Calculated properties

Calculations on In3B2SbAs4 in Imm2 (-2.4% uniaxial strain along [100]) with r²SCAN yield a volume of 22.8 Å3/atom.

With GGA-PBEsol, we obtain for tetragonal Cs<sub>2</sub>PdHgBr<sub>6</sub> in I4/mmm, #139 (ε_[100] = -2%, uniaxial) a volume of 32.6 Å3/atom.

Calculations on Hg3ZnSe4 in Amm2 (+1% biaxial strain in the (100) plane) with GGA-PBEsol yield a volume of 27.4 Å3/atom.

With MACE-MPA-0 (machine-learned potential), we obtain for tetragonal NiAu<sub>8</sub> in I4/mmm, #139 a volume of 17.3 Å3/atom.

Calculations on Nb2V3Mo in R-3m (-3% biaxial strain in the (0001) plane) with GGA-PBEsol yield a volume of 14.8 Å3/atom.

Calculations on trigonal Co<sub>2</sub>Ga<sub>2</sub>Ge in P-3m1, #164 ((0001) biaxial strain, ε = +2%) with N12 yield a volume of 13.5 Å3/atom.

Calculations on trigonal Rb<sub>2</sub>NaCoH<sub>6</sub> in P-3m1, #164 with PET-MAD-S 1.6 (machine-learned potential) yield a volume of 16.0 Å3/atom.

Calculations on PuAl3 in Pm-3m with LDA yield a volume of 18.1 Å3/atom.

Experimentally, C10H4Cl2N2S (P-1) at ambient pressure has a volume of 13.25 Å³/atom (299 K, diffraction). With PET-MAD-S 1.6+D3(BJ) (machine-learned potential), we obtain for triclinic C<sub>10</sub>H<sub>4</sub>Cl<sub>2</sub>N<sub>2</sub>S in P-1, #2 (at 3 GPa) a volume of 10.8 Å3/atom.

With GGA-PBEsol, we obtain for tetragonal Ni<sub>3</sub>Pd in I4/mmm, #139 a volume of 11.5 Å3/atom.

Calculations on rhombohedral Co<sub>4</sub>NiPd<sub>3</sub> in R-3m, #166 with r²SCAN yield a volume of 12.5 Å3/atom.

With r²SCAN, we obtain for trigonal LaGaN<sub>2</sub> in P3<sub>1</sub>21, #152 a volume of 15.2 Å3/atom.

Calculations on hexagonal Ru<sub>9</sub>Al in P-6m2, #187 with r²SCAN yield a volume of 13.6 Å3/atom.

With r²SCAN, we obtain for Sn6PdSe2 in P-62m a volume of 25.6 Å3/atom.

Calculations on rhombohedral ordered Sn<sub>0.5</sub>Si<sub>0.125</sub>Ge<sub>0.375</sub> in R3m, #160 with r²SCAN yield a volume of 28.5 Å3/atom.

Calculations on triclinic Sn<sub>2</sub>Te<sub>3</sub> in P1, #1 ((001) biaxial strain, ε = -0.5%) with PET-OMat-S (machine-learned potential) yield a volume of 33.9 Å3/atom.